r²SCAN gives Cd4Hg2STe5 (space group #156) (+2% biaxial strain in the (0001) plane, other dimensions held) (remark: doubtful: the gap is so narrow that the bands may be crossed or inverted) a calculated min. direct gap of 0.088 eV. HSE gives HfNbTa2Ge2 (space group #63) (at 5 GPa) a calculated bandgap of 0.00 eV. PBE0 predicts that Al4SiC4 (space group #186) (+1% uniaxial strain along [1-100]) has a calculated bandgap of 2.58 eV. In the lab, unstrained Al4SiC4 (hexagonal, P63mc) shows a band gap of 2.4 eV (single crystal, UV-Vis-NIR transmittance). HSE gives AcSCl (space group #216) (+0.5% biaxial strain in the (111) plane) a calculated min. direct gap of 4.826 eV, a strain-induced change in total energy of 0.336 meV atom⁻¹ and a mean in-plane stress σ_∥ (positive = tensile) of 0.374 GPa. GGA-PBEsol gives In4AlN5 (space group #44) (+1.2% uniaxial strain along [010]) a strain-induced change in total energy of 1.088 meV atom⁻¹ and a σ (uniaxial, tension positive) of 2.014 GPa. DFT-LDA predicts that rocksalt GeSe has an atomic volume of 21.0 Å³/atom. In experiments on GeSe (Pnma), the volume is 22.57 Å³/atom (diffraction). GGA-PBEsol gives LaZn4Ag2 (space group #139) an atomic volume of 17.5 Å³/atom. MACE-MPA-0 (machine-learned potential) gives PtPdSi (space group #129) an atomic volume of 14.8 Å³/atom. MACE-MPA-0 (machine-learned potential) gives Na3Li2InO4 (space group C2) a maximum zone-centre vibrational frequency of the computational cell of 512.7 1/cm. r²SCAN+D3(BJ) predicts that NbSe2Br2 (space group #2) has a lowest zone-center optical phonon frequency (negative if imaginary) of 60.94 1/cm. r²SCAN+rVV10 predicts that Ca3MgPSbI2 (space group Pm) has a m_e* of 0.42 mₑ. GGA-PBEsol predicts that MgLaAg2Ga2 (space group #164) has an E_form of -0.40 eV/atom. SevenNet-0 (machine-learned potential) predicts that NiAl2 (space group #225) has a maximum zone-centre vibrational frequency of the computational cell of 344.3 1/cm. r²SCAN predicts that Al2AsSb (space group #160) (-1% uniaxial strain along [11-20]) has an atomic volume of 26.0 Å³/atom. HSE06+D3 predicts that Bi2STeCl2 (space group P3m1) has an atomic volume of 31.2 Å³/atom. GGA-PBEsol predicts that TiNiSb (space group #186) has a DOS within ~0.2 eV of E_F of 0.775 states/eV per atom, a shear modulus (VRH average) of 57.41 GPa, a Young's modulus (Voigt–Reuss–Hill average) of 148.8 GPa, an elastic stiffness c11 of 243.5 GPa, an elastic stiffness c12 of 120.8 GPa and an elastic stiffness c13 of 80.73 GPa. r²SCAN+D3(BJ)-ATM predicts that InGa2AlP4 (space group #160) (remark: doubtful: it includes the strain energy of another functional's geometry) has an E_form of -0.51 eV/atom. PBEsol+DMFT gives Ca2ZnNi2 (space group Immm) (-0.8% biaxial strain in the (100) plane) a calculated bandgap of 0.00 eV. GGA-PBEsol predicts that MgCd2HgS4 (space group Amm2) has a m_e* of 0.11 mₑ. r²SCANh predicts that zincblende CdS (space group #216) (+3% shear strain between [110] and [001]) has a calculated min. direct gap of 2.051 eV. Measurements on unstrained CdS (sphalerite, F-43m) find a band gap of 2.4 eV. r²SCAN gives CaAgAs (space group #139) (on the lattice of CaLiAs) a lowest zone-center optical phonon frequency (negative if imaginary) of 72.91 1/cm. HISS predicts that MoV2S6 (space group #148) (on the lattice of MoSn2S6) has a calculated bandgap of 0.00 eV. GGA-PBEsol gives Y2ScInN4 (space group #123) (+3% biaxial strain in the (001) plane, other dimensions held) (remark: without LO-TO splitting) an ω_max(Γ) of 480 1/cm. r²SCAN predicts that K2NaIrH6 (space group #225) (+1.6% biaxial strain in the (110) plane, other dimensions held) has an ε(0) of 8.7. r²SCAN+SOC gives Zn4Pt2InAl (space group #187) an E_form of -0.40 eV/atom. DFT-LDA predicts that LuB2C2 (space group #127) has a DOS within ~0.2 eV of E_F of 0.163 states/eV per atom. M05-2X gives CdMgS2 (space group #123) a calculated min. direct gap of 5.043 eV. r²SCAN predicts that Sc3VN4 (space group #65) has a net spin moment of 0.20 μB per atom. r²SCAN predicts that TiPdNiAl (space group #216) has a lattice parameter a of 6.045 Å, a density ρ of 7.214 g cm⁻³ and a mean distance to the closest neighbouring atom of 2.618 Å. r²SCAN gives Sc2AlGaN4 (space group #12) an ε(0) of 35.6. GGA-PBEsol predicts that In2GaAl3P6 (space group #157) has a lowest zone-center optical phonon frequency (negative if imaginary) of 76.38 1/cm, a ⟨ε_∞⟩ of 9.428, a long-wavelength index of refraction (isotropic average) of 3.071 and an optical anisotropy Δn (n_e − n_o) of 0.064. r²SCAN+SOC predicts that Y3Au2 (space group #65) (on the lattice of Y3Cu2) has a DOS within ~0.2 eV of E_F of 0.797 states/eV per atom.